InMnVF6 [P312] | r2SCAN+rVV10 | largest atomic spin magnetic moment: 4.404 μB
BiNbO4 (bismuth niobate) [I41/a], (0 0 1) facet, 8.4 Å thick film | vdW-DF3-opt2 | calculated E_gap: 2.87 eV; vs experiment: BiNbO4 (Pnna): optical gap 3.08 eV (at an unstated temperature, by diffuse reflectance, on a polycrystal)